{"formula": "AlGaO3", "sg": "R3c, #161", "xc": "SevenNet-l3i5 (machine-learned potential)", "volume [Å³/atom]": 9}
{"formula": "BiSbSe3", "sg": "R3m, #160", "case": "+1% biaxial strain in the (0001) plane", "xc": "PBE+D3(BJ)", "volume [Å³/atom]": 27}
{"formula": "L12 Ag3In", "measured": "volume = 17.79 Å³/atom (diffraction)", "xc": "PBE+D3(BJ)", "volume [Å³/atom]": 18}
{"formula": "Ga6N5P", "sg": "P3m1, #156", "xc": "DFT-r2SCAN", "density of states within about 0.4 eV of the Fermi level [states/eV per atom]": 0.038}